Calculated properties

| Crystal | Space group | System | measured | Functional | Average volume per atom [Å³ per atom] |
|---|---|---|---|---|---|
| Mg-Pd-Ga compound MgPdGa | No. 107 | - | - | PBEsol | 15.7 |
| AgRbH2I4 | No. 23 | - | - | r²SCAN | 34.9 |
| Li4Rb2KCsTe4 | No. 107 | - | - | PBEsol | 31.5 |
| lanthanum silver oxide La2Ag2O5 | No. 12 | (100)-plane biaxial strain: -3% | - | HSE06 | 14.7 |
| Zn3S2Se | No. 160 | (0001)-plane biaxial strain: +4.5% | - | PBEsol | 21.4 |
| potassium sodium gold sulfide KNa2AuS2 | No. 58 | - | - | N12 | 27.8 |
| K3VO4 | I-42m | - | volume = 17.82 Å³/atom (diffraction) | LDA+U | 18.7 |
| potassium calcium cadmium telluride K2CaCd2Te4 | No. 12 | - | - | r²SCAN | 35.2 |